First-principles data

A15 Mo3Ge (Pm-3n) by PET-OMat-S (machine-learned potential) → bulk modulus 227 GPa
cubic ScN by WC → bulk modulus 213 GPa; vs experiment: bulk modulus = 221 GPa (powder, synchrotron XRD in a diamond anvil cell to 53.9 GPa)
MgCu2-type BaPd₂ by DFT (PBEsol) → bulk modulus 90 GPa
Ge1 Si3 (#156) by DFT-LDA → bulk modulus 91 GPa
Se1 Te1 Zn2 (#115) by DFT (PBEsol) → bulk modulus 57 GPa
Ge2 Si1 (#44) by DFT (PBE) → bulk modulus 69 GPa
Mg6 S1 Se5 (#146) by DFT (r2SCAN) → bulk modulus 51 GPa
Ba7 Ca1 O24 Sn8 (#221) by rigid-ion Morse (force field) → bulk modulus 154 GPa
Al1 Ga3 P4 (#115), lattice fixed to that of Ga₃AlAs₄ by PET-MAD-S 1.6 (machine-learned potential) → bulk modulus 49 GPa
HfZrCu2Si4 (P4mm) by PET-OMat-S (machine-learned potential) → bulk modulus 128 GPa
Ca2 O1 S1 (#123) by vdW-DF-C09 → bulk modulus 74 GPa
B2 AgLi by DFT (PBE) → bulk modulus 42 GPa